Simulation summary

Task: estimate the PBEsol result for Al$_{2}$RuPd in Fm$\bar{3}$m, #225.
Answer: cell volume per atom 13.4 Å³/atom

Q: What does MACE-MPA-0 (machine-learned potential) give for tetragonal barium lead oxide (-1% biaxial strain in the (100) plane)?
A: The cell volume per atom is 16.2 Å³/atom.
Experiment gives unstrained BaPbO3 (C2/m) a volume of 15.47 Å³/atom (diffraction).

Q: What does vdW-DF3-opt1 give for Pt3CuAl2 in P4/mmm?
A: The cell volume per atom is 14.0 Å³/atom.

Task: estimate the GFN1-xTB (tight binding) result for SiGe$_{7}$ in P$\bar{4}$m2, #115 (at 4 GPa).
Answer: cell volume per atom 22.9 Å³/atom

Q: What does HSE06 give for PbBi2TiO6 in R3?
A: The cell volume per atom is 15.6 Å³/atom.

Q: What does r²SCAN give for Ga4AlBN6 in R3 (-2% uniaxial strain along [0001])?
A: The cell volume per atom is 10.0 Å³/atom.

Task: estimate the PBEsol result for Li$_{2}$CdTi$_{6}$C$_{3}$ in Cm, #8.
Answer: cell volume per atom 14.5 Å³/atom

Task: estimate the HSE12s result for Nb$_{2}$CoIr$_{3}$ in C2/m, #12 (remark: doubtful).
Answer: cell volume per atom 15.2 Å³/atom

Q: What does vdW-DF-C09 give for BaAg$_{2}$AlS$_{4}$ in I222, #23?
A: The cell volume per atom is 22.3 Å³/atom.

Q: What does LDA give for ZrSnO$_{4}$ in I4$_{1}$/amd, #141?
A: The cell volume per atom is 12.6 Å³/atom.

Q: What does r²SCAN give for Ta$_{5}$Ge in P2/m, #10?
A: The cell volume per atom is 17.5 Å³/atom.

Task: estimate the PET-OMat-S (machine-learned potential) result for K$_{2}$TeS$_{2}$ in Cmc2$_{1}$, #36.
Answer: cell volume per atom 30.6 Å³/atom

Q: What does r²SCAN give for In$_{3}$N$_{2}$P in P3m1, #156 (+3% uniaxial strain along [11-20])?
A: The cell volume per atom is 18.8 Å³/atom.

Q: What does r2SCAN+rVV10 give for Sc$_{3}$InO in Pm$\bar{3}$m, #221?
A: The cell volume per atom is 17.3 Å³/atom.

Q: What does HSE06 give for InGeSb in P63mc?
A: The cell volume per atom is 26.8 Å³/atom.

Task: estimate the HSE06 result for Ti$_{3}$Ge$_{2}$Si$_{4}$ in C222, #21.
Answer: cell volume per atom 14.5 Å³/atom

Q: What does PBEsol give for Sr$_{2}$Ag in Pnnm, #58 (at 4 GPa)?
A: The cell volume per atom is 35.3 Å³/atom.

Q: What does PBEsol give for ZnHg$_{2}$Te$_{3}$ in I$\bar{4}$m2, #119?
A: The cell volume per atom is 32.2 Å³/atom.

Task: estimate the r²SCAN result for Fe$_{5}$Ge in Cmmm, #65.
Answer: cell volume per atom 12.1 Å³/atom

Q: What does PET-OMAD-S (machine-learned potential) give for Ta$_{8}$Al in I4/mmm, #139 (-0.5% biaxial strain in the (001) plane)?
A: The cell volume per atom is 17.4 Å³/atom.

Q: What does r²SCAN give for InAl$_{2}$AsSb$_{2}$ in Cm, #8?
A: The cell volume per atom is 29.0 Å³/atom.

Task: estimate the r²SCAN result for VFeF$_{6}$ in R$\bar{3}$, #148 (-2% biaxial strain in the (0001) plane).
Answer: cell volume per atom 12.2 Å³/atom

Q: What does HSE03 give for AgGa$_{2}$Zn$_{5}$ in I4/mmm, #139?
A: The cell volume per atom is 16.1 Å³/atom.

Q: What does TM give for Mg$_{2}$Zn$_{2}$S$_{3}$Te in R3m, #160 (-0.75% biaxial strain in the (0001) plane) (remark: doubtful: the cell isn't fully relaxed)?
A: The cell volume per atom is 22.8 Å³/atom.

Q: What does PBEsol give for Ta$_{4}$FeCo in I422, #97?
A: The cell volume per atom is 15.1 Å³/atom.

Task: estimate the r²SCAN result for Ni3In in Pm-3m (-1% uniaxial strain along [110]).
Answer: cell volume per atom 12.6 Å³/atom

Q: What does r²SCAN give for HgZn$_{5}$S$_{3}$Te$_{3}$ in P3m1, #156?
A: The cell volume per atom is 25.0 Å³/atom.

Q: What does r²SCAN give for Zn7S3Te4 in Imm2?
A: The cell volume per atom is 24.4 Å³/atom.

Task: estimate the LDA result for AlGa$_{3}$P$_{2}$Sb$_{2}$ in C2, #5.
Answer: cell volume per atom 23.5 Å³/atom

Q: What does PBEsol give for TaVPd$_{2}$ in P4mm, #99?
A: The cell volume per atom is 15.0 Å³/atom.

Q: What does HSE06 give for CdHgTe$_{2}$ in Pmn2$_{1}$, #31 (at 1 GPa)?
A: The cell volume per atom is 34.5 Å³/atom.

Task: estimate the LDA result for LiLuS2 in I41/amd.
Answer: cell volume per atom 18.2 Å³/atom